Computed values

PET-OMAD-S (machine-learned potential) gives KCuP (P6₃/mmc) a shear modulus (VRH average) of 18.02 GPa, a Young's modulus (Voigt–Reuss–Hill average) of 47.74 GPa, an elastic stiffness coefficient c11 of 99.50 GPa, an elastic stiffness coefficient c12 of 73.04 GPa, an elastic stiffness coefficient c13 of 11.72 GPa and an elastic stiffness coefficient c33 of 59.21 GPa. DFT (PBEsol) gives NaInS2 (R-3m) a shear modulus (VRH average) of 31.03 GPa, a Young's modulus (Voigt–Reuss–Hill average) of 77.49 GPa, an elastic stiffness coefficient c11 of 108.8 GPa, an elastic stiffness coefficient c12 of 36.90 GPa and an elastic stiffness coefficient c13 of 26.47 GPa. DFT (PBEsol) predicts that ordered Ge₀.₇₅Si₀.₂₅ (P3m1) has a shear modulus (VRH average) of 50.41 GPa, a Young's modulus (Voigt–Reuss–Hill average) of 123.3 GPa, an elastic stiffness coefficient c11 of 148.1 GPa, an elastic stiffness coefficient c12 of 42.73 GPa, an elastic stiffness coefficient c13 of 28.44 GPa and an elastic stiffness coefficient c33 of 172.7 GPa. PET-OMat-S (machine-learned potential) predicts that AgNiAl₃ (P3m1) has a shear modulus (VRH average) of 63.29 GPa, a Young's modulus (Voigt–Reuss–Hill average) of 159.0 GPa, an elastic stiffness coefficient c11 of 190.3 GPa, an elastic stiffness coefficient c12 of 72.65 GPa, an elastic stiffness coefficient c13 of 58.04 GPa and an elastic stiffness coefficient c33 of 219.8 GPa. PET-OMAD-S (machine-learned potential) gives NaLi3Br4 (Pm-3m) a shear modulus (VRH average) of 16.93 GPa, a Young's modulus (Voigt–Reuss–Hill average) of 42.24 GPa, a largest normal-mode wavenumber at the simulation cell's Brillouin-zone center of 220.5 cm^-1, a NaBr–LiBr mixing energy (Fm3̄m endmembers as reference) of 26.53 meV atom⁻¹, a ν (Hill average) of 0.247 and a longitudinal wave speed cL in a polycrystal of 3.801 km s⁻¹. PET-OMat-S (machine-learned potential) gives LiBPbO4 (I-4) a shear modulus (VRH average) of 33.82 GPa, a Young's modulus (Voigt–Reuss–Hill average) of 87.49 GPa, an elastic stiffness coefficient c11 of 124.7 GPa, an elastic stiffness coefficient c12 of 45.27 GPa, an elastic stiffness coefficient c13 of 53.71 GPa and an elastic stiffness coefficient c33 of 86.92 GPa. DFT (PBEsol) gives B₂AsSb (P4̄m2) (ε_biax = +3.6% in the (001) plane) a shear modulus (VRH average) of 93.75 GPa, a Young's modulus (Voigt–Reuss–Hill average) of 212.1 GPa, an elastic stiffness coefficient c11 of 214.4 GPa, an elastic stiffness coefficient c12 of 13.56 GPa and an elastic stiffness coefficient c13 of 55.60 GPa. PET-OMAD-S (machine-learned potential) predicts that MoW₂ (I4/mmm) (lattice fixed to that of NbW₂) has a shear modulus (VRH average) of 98.09 GPa, a Young's modulus (Voigt–Reuss–Hill average) of 259.2 GPa, an elastic stiffness coefficient c11 of 384.7 GPa, an elastic stiffness coefficient c12 of 172.2 GPa, an elastic stiffness coefficient c13 of 170.2 GPa and an elastic stiffness coefficient c33 of 379.2 GPa. PET-OMAD-S (machine-learned potential) gives Pd (Fm-3m) a shear modulus (VRH average) of 32.33 GPa, a Young's modulus (Voigt–Reuss–Hill average) of 92.18 GPa, an elastic stiffness coefficient c11 of 219.8 GPa, an elastic stiffness coefficient c12 of 198.9 GPa, an elastic stiffness coefficient c44 of 65.59 GPa and a largest normal-mode wavenumber at the simulation cell's Brillouin-zone center of 230.3 cm^-1. Experimentally, it has a shear modulus of 44.1 GPa (polycrystal, 293 K), a Young's modulus of 121 GPa (fcc, 293 K, dynamic), a C11 of 234.1 GPa, a C12 of 176.1 GPa (fcc) and a C44 of 71.37 GPa (single crystal, 293 K, ultrasonic). DFT (PBEsol) gives zircon-type LuVO4 (I41/amd) (at 3 GPa) a shear modulus (VRH average) of 56.79 GPa, a Young's modulus (Voigt–Reuss–Hill average) of 152.6 GPa, an elastic stiffness coefficient c11 of 295.1 GPa, an elastic stiffness coefficient c12 of 67.55 GPa and an elastic stiffness coefficient c13 of 102.4 GPa. PET-OMat-S (machine-learned potential) predicts that RuNiAl2 (P4/mmm) has a shear modulus (VRH average) of 96.63 GPa, a Young's modulus (Voigt–Reuss–Hill average) of 243.8 GPa, an elastic stiffness coefficient c11 of 265.5 GPa, an elastic stiffness coefficient c12 of 124.4 GPa, an elastic stiffness coefficient c13 of 114.4 GPa and an elastic stiffness coefficient c33 of 296.7 GPa. PET-OMAD-S (machine-learned potential) predicts that ordered Mg₀.₅Hg₀.₅Se₀.₅Te₀.₅ (R3m) has a shear modulus (VRH average) of 10.52 GPa, a Young's modulus (Voigt–Reuss–Hill average) of 29.06 GPa, an elastic stiffness coefficient c11 of 62.09 GPa, an elastic stiffness coefficient c12 of 36.71 GPa, an elastic stiffness coefficient c13 of 28.06 GPa and an elastic stiffness coefficient c33 of 57.22 GPa. PET-OMAD-S (machine-learned potential) predicts that B2AlP2Sb (P3m1) has a shear modulus (VRH average) of 61.65 GPa, a Young's modulus (Voigt–Reuss–Hill average) of 154.7 GPa, an elastic stiffness coefficient c11 of 184.5 GPa, an elastic stiffness coefficient c12 of 62.26 GPa, an elastic stiffness coefficient c13 of 55.49 GPa and an elastic stiffness coefficient c33 of 235.9 GPa. DFT (PBEsol) predicts that RbAgBr2 (P4/mmm) has a shear modulus (VRH average) of 8.82 GPa, a Young's modulus (Voigt–Reuss–Hill average) of 23.64 GPa, a largest normal-mode wavenumber at the simulation cell's Brillouin-zone center of 169.9 cm^-1, a ν (Hill average) of 0.341, a longitudinal wave speed cL in a polycrystal of 2.765 km s⁻¹ and an isotropic aggregate VS of 1.360 km s⁻¹. DFT (PBEsol) predicts that β-cristobalite SiO2 (I-42d) (at 8 GPa) has a shear modulus (VRH average) of 31.88 GPa, a Young's modulus (Voigt–Reuss–Hill average) of 79.17 GPa, an elastic stiffness coefficient c11 of 89.97 GPa, an elastic stiffness coefficient c12 of -0.81 GPa and an elastic stiffness coefficient c13 of 58.87 GPa. When SiO2 (amorphous) at ambient pressure is measured, the Young's modulus is 73 GPa (bulk). When SiO2 (amorphous, fused silica) at ambient pressure is measured, the shear modulus is 31.4 GPa. MACE-MPA-0 (machine-learned potential) gives WRhCo₂ (P4/mmm) a shear modulus (VRH average) of 159.4 GPa, a Young's modulus (Voigt–Reuss–Hill average) of 401.7 GPa, an elastic stiffness coefficient c11 of 441.0 GPa, an elastic stiffness coefficient c12 of 186.2 GPa, an elastic stiffness coefficient c13 of 197.8 GPa and an elastic stiffness coefficient c33 of 471.6 GPa. PET-OMAD-S (machine-learned potential) gives In2NP (P3m1) a shear modulus (VRH average) of 35.55 GPa, a Young's modulus (Voigt–Reuss–Hill average) of 93.62 GPa, an elastic stiffness coefficient c11 of 133.7 GPa, an elastic stiffness coefficient c12 of 57.60 GPa, an elastic stiffness coefficient c13 of 53.53 GPa and an elastic stiffness coefficient c33 of 173.2 GPa. DFT (PBEsol) predicts that 2H-ZnS has a shear modulus (VRH average) of 33.90 GPa, a Young's modulus (Voigt–Reuss–Hill average) of 89.00 GPa, an elastic stiffness coefficient c11 of 126.9 GPa, an elastic stiffness coefficient c12 of 60.64 GPa and an elastic stiffness coefficient c13 of 46.91 GPa. Experiment gives it a shear modulus of 33.3 GPa (single crystal), a Young's modulus of 87.3 GPa (single crystal), a C11 of 122 GPa (single crystal, ultrasonic), a C12 of 59 GPa (single crystal, ultrasonic) and a C13 of 50.9 GPa. PET-OMat-S (machine-learned potential) gives HfZrCSi (P4/mmm) a shear modulus (VRH average) of 67.71 GPa, a Young's modulus (Voigt–Reuss–Hill average) of 176.6 GPa, an elastic stiffness coefficient c11 of 232.3 GPa, an elastic stiffness coefficient c12 of 153.4 GPa, an elastic stiffness coefficient c13 of 65.81 GPa and an elastic stiffness coefficient c33 of 316.4 GPa. DFT (PBEsol) gives NaMgSb (P4/nmm) a shear modulus (VRH average) of 16.25 GPa, a Young's modulus (Voigt–Reuss–Hill average) of 41.03 GPa, an elastic stiffness coefficient c11 of 64.90 GPa, an elastic stiffness coefficient c12 of 6.86 GPa, an elastic stiffness coefficient c13 of 15.68 GPa and an elastic stiffness coefficient c33 of 53.11 GPa. DFT (PBEsol) gives SrGaSiH (P3m1) (ε_biax = -2% in the (0001) plane) a shear modulus (VRH average) of 47.25 GPa, a Young's modulus (Voigt–Reuss–Hill average) of 113.6 GPa, an elastic stiffness coefficient c11 of 174.1 GPa, an elastic stiffness coefficient c12 of 49.00 GPa, an elastic stiffness coefficient c13 of 28.43 GPa and an elastic stiffness coefficient c33 of 71.68 GPa. MACE-MPA-0 (machine-learned potential) predicts that AuPd₂Sn (P6̄m2) has a shear modulus (VRH average) of 16.44 GPa, a Young's modulus (Voigt–Reuss–Hill average) of 46.26 GPa, an elastic stiffness coefficient c11 of 83.02 GPa, an elastic stiffness coefficient c12 of 74.48 GPa, an elastic stiffness coefficient c13 of 104.9 GPa and an elastic stiffness coefficient c33 of 179.1 GPa. PET-OMat-S (machine-learned potential) predicts that ReAl₂ (P6₃/mmc) has a shear modulus (VRH average) of 56.04 GPa, a Young's modulus (Voigt–Reuss–Hill average) of 146.7 GPa, an elastic stiffness coefficient c11 of 141.1 GPa, an elastic stiffness coefficient c12 of 101.7 GPa, an elastic stiffness coefficient c13 of 128.8 GPa and an elastic stiffness coefficient c33 of 212.6 GPa. MACE-MPA-0 (machine-learned potential) predicts that RhRu₃ (P6̄m2) has a shear modulus (VRH average) of 191.8 GPa, a Young's modulus (Voigt–Reuss–Hill average) of 483.6 GPa, an elastic stiffness coefficient c11 of 642.2 GPa, an elastic stiffness coefficient c12 of 206.3 GPa, an elastic stiffness coefficient c13 of 187.9 GPa and an elastic stiffness coefficient c33 of 584.8 GPa. DFT (PBE) predicts that Na₄Br₃F (Pm3̄m) has a shear modulus (VRH average) of 12.67 GPa, a Young's modulus (Voigt–Reuss–Hill average) of 31.78 GPa, a largest normal-mode wavenumber at the simulation cell's Brillouin-zone center of 184.2 cm^-1, a ν (Hill average) of 0.254, a longitudinal wave speed cL in a polycrystal of 3.620 km s⁻¹ and an isotropic aggregate VS of 2.078 km s⁻¹. PET-MAD-S 1.6 (machine-learned potential) predicts that GaBP2 (P3m1) has a shear modulus (VRH average) of 80.88 GPa, a Young's modulus (Voigt–Reuss–Hill average) of 195.5 GPa, an elastic stiffness coefficient c11 of 212.7 GPa, an elastic stiffness coefficient c12 of 56.08 GPa, an elastic stiffness coefficient c13 of 43.24 GPa and an elastic stiffness coefficient c33 of 305.4 GPa. DFT (PBEsol) gives SnCdSe2 (R-3m) a shear modulus (VRH average) of 24.28 GPa, a Young's modulus (Voigt–Reuss–Hill average) of 64.54 GPa, an elastic stiffness coefficient c11 of 96.59 GPa, an elastic stiffness coefficient c12 of 46.03 GPa, an elastic stiffness coefficient c13 of 49.76 GPa and an elastic stiffness coefficient c33 of 82.54 GPa. DFT-LDA predicts that B1 PbS has a shear modulus (VRH average) of 34.90 GPa, a Young's modulus (Voigt–Reuss–Hill average) of 88.85 GPa, an elastic stiffness coefficient c11 of 163.6 GPa, an elastic stiffness coefficient c12 of 15.97 GPa, an elastic stiffness coefficient c44 of 20.03 GPa and a ν (Hill average) of 0.273. As measured, PbS (Fm-3m) has a shear modulus of 31.9 GPa (295 K, Voigt-Reuss-Hill average of measured elastic constants), a Young's modulus of 83.3 GPa (galena, isotropic mean value for mineral), a C11 of 127 GPa (rock salt, 300 K), a C12 of 29.8 GPa (cubic), a C44 of 25 GPa (single crystal) and a Poisson's ratio of 0.27 (polycrystal, PECS sintered). DFT (PBEsol) predicts that zinc blende GaAs (F4̄3m) (pressurized to 6 GPa) has a shear modulus (VRH average) of 45.20 GPa, a Young's modulus (Voigt–Reuss–Hill average) of 117.3 GPa, an elastic stiffness coefficient c11 of 136.9 GPa, an elastic stiffness coefficient c12 of 76.79 GPa and an elastic stiffness coefficient c44 of 59.45 GPa. As measured, GaAs (F-43m) at ambient pressure has a shear modulus of 46.6 GPa, a Young's modulus of 117 GPa and a C12 of 53.72 GPa (single crystal, 300 K). As measured, GaAs (cubic, F-43m) at ambient pressure has a C44 of 59.6 GPa (298 K). As measured, GaAs (β-ZnS type, F-43m) at ambient pressure has a C11 of 119.04 GPa (single crystal, 298 K). PET-MAD-S 1.6 (machine-learned potential) predicts that InBPSb (P3m1) has a shear modulus (VRH average) of 42.13 GPa, a Young's modulus (Voigt–Reuss–Hill average) of 106.8 GPa, an elastic stiffness coefficient c11 of 139.7 GPa, an elastic stiffness coefficient c12 of 45.85 GPa, an elastic stiffness coefficient c13 of 31.07 GPa and an elastic stiffness coefficient c33 of 196.7 GPa. DFT (PBEsol) gives antifluorite Na₂Se (ε_biax = +3% in the (001) plane) a shear modulus (VRH average) of 14.36 GPa, a Young's modulus (Voigt–Reuss–Hill average) of 35.08 GPa, a strain energy per atom of 7.139 meV atom⁻¹, an average in-plane stress (tensile positive) of 1.435 GPa and a ν (Hill average) of 0.222. PET-OMat-S (machine-learned potential) predicts that TiMo₅Pt₂ (P4̄m2) has a shear modulus (VRH average) of 71.76 GPa, a Young's modulus (Voigt–Reuss–Hill average) of 195.2 GPa, an elastic stiffness coefficient c11 of 375.9 GPa, an elastic stiffness coefficient c12 of 170.4 GPa, an elastic stiffness coefficient c13 of 157.6 GPa and an elastic stiffness coefficient c33 of 373.4 GPa.